{"compound": "Mo3ZrCr4N8", "space_group": "No. 8", "system": "ε_[010] = -2.4%, uniaxial", "method": "PBEsol", "V/N [Å3/atom]": 9.0}
{"compound": "cubic TiSrO3", "system": "under biaxial strain of +2.4% in the (001) plane", "method": "PBE+U", "V/N [Å3/atom]": 12.9, "expt.": "unstrained TiSrO3 (Pm-3m): volume 11.91 Å³/atom (diffraction)"}
{"compound": "Hf3Ni2Si3", "space_group": "Cmcm", "system": "-1% biaxial strain in the (001) plane", "method": "MACE-MPA-0 (machine-learned potential)", "V/N [Å3/atom]": 15.1, "expt.": "unstrained Hf3Ni2Si3 (Cmcm): volume 15.35 Å³/atom (diffraction)"}
{"compound": "4H-Ge", "space_group": "P63/mmc", "system": "-1.2% biaxial strain in the (0001) plane", "method": "PET-OMat-S (machine-learned potential)", "V/N [Å3/atom]": 23.5, "expt.": "unstrained Ge (Fd-3m): volume 22.63 Å³/atom (diffraction)"}
{"compound": "wurtzite AlN", "space_group": "P63mc", "system": "+1.6% biaxial strain in the (10-10) plane", "method": "MEAM (force field)", "V/N [Å3/atom]": 10.6, "expt.": "unstrained AlN (P63mc): volume 10.43 Å³/atom (diffraction)"}
{"compound": "MgSnO2", "space_group": "P4mm", "method": "rev-vdW-DF2", "V/N [Å3/atom]": 17.6}
{"compound": "MnAs", "space_group": "No. 62", "method": "PET-OMat-S (machine-learned potential)", "V/N [Å3/atom]": 14.1}
{"compound": "Al4SbP3", "space_group": "P-43m", "system": "+1% uniaxial strain along [001]", "method": "PBEsol", "V/N [Å3/atom]": 22.5}